| Formula | Theory | V/N [Å3/atom] | expt. |
|---|---|---|---|
| B1 zirconium carbide | r²SCAN | 13.1 | volume 12.98 Å³/atom (298 K, diffraction) |